DFT results

ZnAg2SiTe4 in I-42m, no. 121
functional: r2SCAN+D4+SOC
average volume per atom: 29.6 Å^3/atom

TiZr2Sb in P4/mmm, no. 123
functional: r2SCAN+D3(BJ)-ATM
average volume per atom: 20.3 Å^3/atom

tetragonal SiS2
functional: PBEsol
average volume per atom: 21.7 Å^3/atom
experimental value: volume = 21.34 Å³/atom (diffraction)

MgCsN3O6 in R3, no. 146
functional: HSE06
average volume per atom: 14.1 Å^3/atom

SnSi6C in P3m1, no. 156, 5 GPa
functional: LDA
average volume per atom: 17.8 Å^3/atom

In2Te5 in I4/m
functional: PET-OMAD-S (machine-learned potential)
average volume per atom: 33.1 Å^3/atom
experimental value: In2Te5 (C2/c): volume = 35.19 Å³/atom (diffraction)

Au2Ca2PSb in P3m1, no. 156, 4 GPa
functional: optB86b-vdW
average volume per atom: 21.2 Å^3/atom

Ti2Tl2O7 in C2/m, no. 12
functional: SevenNet-0 (machine-learned potential)
average volume per atom: 15.1 Å^3/atom

Ga5P2As2Sb in R3m, no. 160
functional: GFN1-xTB (tight binding)
average volume per atom: 24.3 Å^3/atom

PtNb4 in C2/m, no. 12
functional: HSE06
average volume per atom: 17.0 Å^3/atom

CoCs2S2F in P-3m1, no. 164, +2.25% axial strain in the [0001] direction
functional: r2SCAN
average volume per atom: 22.4 Å^3/atom

GaHf2N in R3m, no. 160, 7.5 GPa
functional: HSE06
average volume per atom: 14.9 Å^3/atom

Zn5HgS3Te3 in P3m1, no. 156
functional: PET-OMAD-S (machine-learned potential)
average volume per atom: 24.4 Å^3/atom

TiHf2Te3H6 in Cm, no. 8
functional: PET-MAD-S 1.6 (machine-learned potential)
average volume per atom: 13.6 Å^3/atom

Ti3Te in Pm-3m, no. 221
functional: MS0
average volume per atom: 17.6 Å^3/atom

Ni5Nb in F-43m, no. 216, 2 GPa
functional: PBEsol
average volume per atom: 11.4 Å^3/atom

GaSrN in P4/nmm, no. 129, -2% axial strain in the [100] direction
functional: r2SCAN+D3(BJ)
average volume per atom: 18.2 Å^3/atom

CaLaPdCu in F-43m
functional: MACE-MPA-0 (machine-learned potential)
average volume per atom: 23.8 Å^3/atom

Si in C2/m, no. 12, 0.5 GPa
functional: PET-OMat-S (machine-learned potential)
average volume per atom: 21.1 Å^3/atom
experimental value: Si (Fd-3m) at ambient pressure: volume = 20.02 Å³/atom (300 K, diffraction)

delafossite CuYO2 in R-3m, no. 166
functional: PBEsol
average volume per atom: 15.1 Å^3/atom

Sc2InAlN4 in R3m, +1.5% biaxial strain in the (0001) plane
functional: PBEsol
average volume per atom: 11.0 Å^3/atom

BaSr2CaO4 in Cmmm
functional: HSE06
average volume per atom: 17.2 Å^3/atom

Ag7Ni in Fm-3m, no. 225
functional: HSE06
average volume per atom: 16.8 Å^3/atom

Al5Ta in Amm2, no. 38
functional: SOGGA11
average volume per atom: 16.9 Å^3/atom